{"compound": "L12 AuPd3", "space_group": "#221", "method": "GGA-PBEsol", "remark": "doubtful", "⟨v_F⟩ [10⁵ m/s]": 2.452}
{"compound": "AgZr3", "space_group": "#221", "system": "-1% biaxial strain in the (001) plane", "experiment": "unstrained AgZr3 (P4/mmm): volume = 20.78 Å³/atom (diffraction)", "method": "r²SCAN", "cell volume per atom [Å^3/atom]": 21.1}
{"compound": "C40 CrSi2", "space_group": "P6222", "experiment": "formation enthalpy = -23.1 kcal/mol (298 K)", "method": "PW91", "E_form [eV per atom]": -0.30}
{"compound": "cubic SnSrO3", "space_group": "#221", "method": "LAK", "CBM effective mass [m_e]": 0.24}
{"compound": "WNbSe4", "space_group": "#164", "method": "rev-vdW-DF2", "volumetric mass density [g/cm³]": 7.703, "nearest-neighbor distance averaged over all atoms [Å]": 2.576, "lattice parameter along the a axis [Å]": 3.374, "c [Å]": 25.92, "mean bond length between the Se site and its 3 nearest neighbours [Å]": 2.576}
{"compound": "Cd5HgS5Se", "space_group": "P3m1", "system": "at 0.5 GPa", "method": "r²SCAN+rVV10", "cell volume per atom [Å^3/atom]": 25.5}
{"compound": "ReWS4", "space_group": "#187", "method": "GGA-PBEsol", "remark": "doubtful: it includes the strain energy of another functional's geometry", "E_form [eV per atom]": -0.64}
{"compound": "BiSc", "space_group": "#225", "method": "r²SCAN", "cell volume per atom [Å^3/atom]": 27.3}
{"compound": "CdCl2", "space_group": "#166", "system": "+3% biaxial strain in the (0001) plane", "method": "PET-MAD-S 1.6+D3(BJ) (machine-learned potential)", "total energy per atom referenced to zero strain [meV per atom]": 9.273, "average in-plane stress (tensile positive) [GPa]": 1.929}
{"compound": "Pb3BPO3", "space_group": "P63/mmc", "method": "SevenNet-0 (machine-learned potential)", "elastic stiffness c44 [GPa]": 15.71, "ν (Hill average)": 0.345, "v_L (polycrystal) [km s⁻¹]": 3.308, "shear sound speed (polycrystalline) [km s⁻¹]": 1.609, "θ_D from elastic constants [K]": 203.1}
{"compound": "TiY3O6", "space_group": "#189", "system": "+2.25% biaxial strain in the (0001) plane, other dimensions held", "method": "LDA", "density of states N(E) averaged over approximately E_F ± 0.2 eV [states/eV per atom]": 0.470, "spin polarization near E_F [%]": 65.62, "maximum spin magnetic moment on a single atom [μ_B]": 0.641}
{"compound": "ZnSe", "space_group": "#160", "system": "+1.5% biaxial strain in the (0001) plane", "experiment": "unstrained ZnSe (F-43m): volume = 22.76 Å³/atom (diffraction)", "method": "Stillinger-Weber (force field)", "cell volume per atom [Å^3/atom]": 23.2}
{"compound": "CdHgCl4", "space_group": "C2/m", "method": "PET-MAD-S 1.6+D3(BJ) (machine-learned potential)", "bulk modulus B_0 [GPa]": 25}
{"compound": "Ge", "space_group": "P43212", "experiment": "Ge (Fd-3m): transverse speed of sound = 3.1 km/s (293 K); Ge (diamond cubic, Fd-3m): Debye temperature = 378 K (calorimetric, from low-temperature heat capacity)", "method": "vdW-DF-cx", "shear sound speed (polycrystalline) [km s⁻¹]": 2.943, "θ_D from elastic constants [K]": 347.9}
{"compound": "CdZn2Te3", "space_group": "P3m1", "system": "+2% uniaxial strain along [1-100]", "method": "GGA-PBE", "lattice parameter along the a axis [Å]": 4.526, "c [Å]": 10.96, "volumetric mass density [g/cm³]": 5.423, "nearest-neighbor distance averaged over all atoms [Å]": 2.705, "shortest center-to-vertex distance in the Cd coordination polyhedron [Å]": 2.816, "largest Cd–ligand distance in the first coordination shell [Å]": 2.849}
{"compound": "TiZrBa2O6", "space_group": "#123", "system": "-4.5% biaxial strain in the (001) plane", "method": "GGA-PBE", "out-of-plane strain normal to (001) [%]": 3.211}
{"compound": "ordered Zr0.5Ti0.5H", "space_group": "#47", "system": "+1% biaxial strain in the (010) plane", "method": "GGA-PBEsol", "density of states N(E) averaged over approximately E_F ± 0.2 eV [states/eV per atom]": 0.574, "⟨v_F⟩ [10⁵ m/s]": 2.857, "total energy per atom referenced to zero strain [meV per atom]": 1.591, "average in-plane stress (tensile positive) [GPa]": 2.297}
{"compound": "NbFeCaSrO6", "space_group": "#216", "system": "at 20 GPa", "method": "GGA-PBE", "remark": "doubtful", "magnetization M [μB per atom]": 0.10}
{"compound": "K5AuPBi", "space_group": "#186", "method": "HSE06@PBE", "computed minimum vertical band gap [eV]": 1.128}
{"compound": "MnP-type NiSi", "space_group": "#62", "system": "+1% biaxial strain in the (001) plane", "experiment": "NiSi (orthorhombic Pnma): a = 5.186, b = 3.331 Å (Pnma setting, powder XRD, on the paper's own axes); unstrained NiSi (B31 (MnP type), Pnma): density = 5.86 g/cm³", "method": "GGA-PBE", "lattice parameter along the a axis [Å]": 5.249, "b-axis lattice constant [Å]": 3.372, "c [Å]": 5.588, "volumetric mass density [g/cm³]": 5.828, "nearest-neighbor distance averaged over all atoms [Å]": 2.296, "shortest center-to-vertex distance in the Ni coordination polyhedron [Å]": 2.296}
{"compound": "wurtzite AlN", "space_group": "P63mc", "system": "+1% uniaxial strain along [0001]", "experiment": "AlN (F-43m): highest zone-centre phonon = 646 cm⁻¹ (film, infrared spectroscopic ellipsometry)", "method": "PBE+D2", "remark": "without LO-TO splitting", "ω_max(Γ) [cm⁻¹]": 712}
{"compound": "FeMnTe2", "space_group": "#164", "system": "+1% uniaxial strain along [0001]", "method": "GGA-PBE", "magnetization M [μB per atom]": 1.25}
{"compound": "WTeO6", "space_group": "#87", "method": "GGA-PBE", "volumetric mass density [g/cm³]": 6.264, "nearest-neighbor distance averaged over all atoms [Å]": 1.911, "lattice parameter along the a axis [Å]": 5.317, "c [Å]": 7.642, "mean bond length between the Te site and its 5 nearest neighbours [Å]": 1.917}
{"compound": "Ru6YLaSi4", "space_group": "#47", "method": "PET-OMat-S (machine-learned potential)", "E_form [eV per atom]": -0.64}